When Mn3BiI3 (space group Pm) is calculated with PET-OMat-S (machine-learned potential) (remark: not the ground state), the bulk modulus is 14 GPa.

When GaB3As3Bi (space group P3m1) is calculated with PBEsol, the enthalpy of formation is 0.3 eV per atom.

When SrAg2S2 (space group P-3m1) is calculated with HSE06, the cell volume per atom is 22 Å3/atom.

We ran PET-MAD-S 1.6 (machine-learned potential) on KCaYF6 (space group P-6) and found that its Hill-averaged shear modulus GH is 39.50 GPa, its E_Hill is 102.4 GPa, its Poisson's ratio from the Hill-averaged bulk and shear moduli is 0.296, its polycrystalline longitudinal sound velocity is 5.877 km/s, its aggregate shear-wave velocity VS is 3.164 km/s and its Debye temperature derived from elastic moduli is 445.1 K.

When BaAgZn2 (space group R3m) is calculated with PET-OMAD-S (machine-learned potential), the Hill-averaged shear modulus GH is 14.68 GPa, the E_Hill is 39.40 GPa, the elastic tensor component C11 is 83.62 GPa, the elastic tensor component C12 is 40.39 GPa, the elastic tensor component C13 is 20.02 GPa and the elastic tensor component C33 is 59.36 GPa.

When TiCu3 (space group P4/mmm) is calculated with PBEsol, the enthalpy of formation is 0.1 eV per atom.

When WPt2SSe5 (space group P3m1) is calculated with r2SCAN+rVV10, the DOS within ~0.2 eV of EF is 0.134 states/eV per atom.

We ran PBEsol on Ga3BP3As (space group Amm2) (remark: doubtful) and found that its ⟨ε∞⟩ is 11.53 and its mean long-wavelength refractive index is 3.395.

When CaCuAl (space group P4/nmm) is calculated with AM05, the cell volume per atom is 20 Å3/atom.

When Ti3SnC (space group Pm-3m) is calculated with PBEsol, the Poisson's ratio from the Hill-averaged bulk and shear moduli is 0.376, the polycrystalline longitudinal sound velocity is 5.983 km/s, the aggregate shear-wave velocity VS is 2.664 km/s and the Debye temperature derived from elastic moduli is 364.8 K.

When AlB3PNAs2 (space group Cm) is calculated with r2SCAN+SOC, the enthalpy of formation is 0.0 eV per atom.

When In4Bi3Sb (space group P-43m) is calculated with PET-OMAD-S (machine-learned potential), the aggregate shear-wave velocity VS is 1.565 km/s and the Debye temperature derived from elastic moduli is 156.3 K.

We ran MACE-MPA-0 (machine-learned potential) on BaRhSiGe2 (space group Fmm2) and found that its highest phonon frequency at q = 0 for the cell used in the calculation is 260.2 1/cm and its ΔE_mix vs. I4mm BaRhGe3 and I4mm BaRhSi3 is 21.54 meV/atom.

We ran PBEsol on Rb2BaCd2O4 (space group C2/m) and found that its conduction-band effective mass is 0.41 mₑ.

When Sc3AsS2Se4 (space group Cm) (+1.5% uniaxial strain along [010]) is calculated with r2SCAN+D3(BJ), the computed smallest direct gap is 1.247 eV.

When Hf2NbAl (space group P4/mmm) is calculated with HISS, the DOS within ~0.2 eV of EF is 0.771 states/eV per atom and the mean carrier speed at the Fermi energy is 3.236 10⁵ m/s.

In experiments on unstrained GaN (P63mc), the refractive index is 2.33. When GaN (-1.2% uniaxial strain along [1-100]) is calculated with HSE06+BSE, the refractive index n at 589 nm with electron-hole interaction is 2.452.

We ran r²SCAN on CsK2Au3Bi2 (space group R-3m) (on the lattice of CsRb2Au3Bi2) and found that its mean nearest-neighbour (NN) spacing is 3.114 Å and its ⟨dNN⟩ (K site, 14-fold coordination) is 3.865 Å.

We ran r²SCAN on NbRuMo4 (space group P3m1) and found that its product of resistivity and electron mean free path along the c direction is 10.15 10⁻¹⁶ Ω m².

When LiMg3La2Pd4 (space group C222) is calculated with optB88-vdW, the DOS within ~0.4 eV of EF is 0.498 states/eV per atom and the ΔE_mix vs. I4/mmm Mg2LaPd2 and I4/mmm Li2LaPd2 is -4.044 meV/atom.

When KNa2As (space group Fm-3m) is calculated with HSE06, the cell volume per atom is 25 Å3/atom.

We ran LDA on TaPtSi (space group P6_3mc) and found that its cell volume per atom is 15 Å3/atom.

We ran HISS+SOC on LuSc3S4F4 (space group I4mm) (+2.25% biaxial strain in the (110) plane) and found that its computed E_gap is 2.1 eV.

We ran PET-OMat-S (machine-learned potential) on CaMoSe4 (space group I4_1/a) and found that its wavenumber of the lowest-lying optical phonon at the Brillouin zone centre (negative if imaginary) is 24.41 1/cm.

We ran BEEF-vdW on HfPt2S4Se2 (space group P-3m1) (remark: doubtful: it relaxed to a cell whose proportions differ from the given one's by over 8%) and found that its elastic tensor component C13 is 7.10 GPa, its elastic tensor component C33 is 13.22 GPa, its elastic tensor component C44 is 3.48 GPa and its Poisson's ratio from the Hill-averaged bulk and shear moduli is 0.244.

Experimentally, unstrained Cu2GeS3 (Cc) has a band gap of 1.65 eV (powder, 295 K, quantum-efficiency edge). We ran vdW-DF-cx on monoclinic Cu2GeS3 (space group Cc) (+0.75% biaxial strain in the (001) plane) and found that its computed E_gap is 0.2 eV.

When Mg2HgZn5Se8 (space group P3m1) (-1.5% uniaxial strain along [11-20]) is calculated with r²SCAN, the ΔE vs. the undeformed cell is 1.130 meV/atom and the σ_uniaxial (tensile > 0) is -0.994 GPa.

When KInO2 (space group P-3m1) is calculated with PBEsol, the static k value is 11.

We ran PBEsol on Ca4NAsTe (space group Cmcm) and found that its cell volume per atom is 24 Å3/atom.

When Mo6AlGe (space group Pm-3) is calculated with HSE06, the cell volume per atom is 15 Å3/atom.

When WSCl4 (space group P-1) (at 2 GPa) is calculated with HSE06+D3(BJ), the computed smallest direct gap is 2.597 eV.

When Pt2CuAl (space group I4/mmm) is calculated with HSE06, the bulk modulus is 210 GPa.